C14Cl10 (P-1): calculated and measured properties

Volume. Calculations give 16.67 Å³/atom with r2SCAN+rVV10. Experiment gives 17.00 Å³/atom (100 K, diffraction).